Computed values

Compound, Symmetry, System, Theory, Calculated minimum direct band gap [eV], observed
rock-salt NaF, Fm-3m, "(001) surface, 11.7 Å film", HSE06@PBE, 7.684, bulk NaF (Fm-3m): band gap 11.5 eV (approximate value)
fluorite-type strontium difluoride, -, "(311)-oriented surface, 8.8 Å slab", PBEsol, 5.547, -
C, Fd-3m, "(111) surface, 6.2 Å film, hydrogen-capped", HSE06@PBE, 3.669, "bulk C (diamond, Fd-3m): smallest direct gap 7.12 eV (onset of direct absorption, natural diamond, optical absorption)"
α-quartz GeO2, P3121, "(0001) surface, 5.6 Å film", PBEsol+D3, 1.881, "bulk GeO2 (hexagonal, quartz type, P3121): band gap 6.6 eV"
quartz (silicon(IV) oxide), No. 154, "(0001)-oriented surface, 5.5 Å slab", PBE, 3.834, "bulk SiO2 (P42/mnm): optical gap 8.75 eV (single crystal, 290 K, optical absorption threshold)"
zirconium orthogermanate, No. 12, "(100)-oriented surface, 5.6 Å slab", HSE06@PBE, 5.393, -
Cd3SSe2, No. 36, "(110)-oriented surface, 4.2 Å slab", LAK, 2.603, -
MgZnO2, No. 166, "(11-20)-oriented surface, 6.0 Å slab", PBEsol, 1.063, "MgZnO2 (alloy, P63mc): band gap 4.5 eV (film)"
CaCdS2O8, No. 38, "(010)-oriented surface, 10.4 Å slab", PBEsol, 3.694, -
PbSnS2, No. 166, "(10-10)-oriented surface, 8.3 Å slab", PBEsol, 0.477, -
GeSSe, No. 156, -, r2SCAN+D3(BJ), 1.040, -
BaCl2, -, "(10-10) film, about 14 Å thick, with I for the outermost Cl", PBE+D3(BJ), 3.628, -
Ga3PAs2, P3m1, "(11-20) surface, 5.9 Å film", LDA, 0.554, -
diamond-cubic germanium, No. 227, "(111)-oriented surface, H-passivated thin film, t = 16.3 Å", r2SCAN, 0.697, -
anti-PbCl2-type dicesium selenide, -, -, HSE06@PBE, 2.760, -
Hg2SeTe, No. 156, "(11-20)-oriented surface, 4.6 Å slab", HSE06, 2.164, -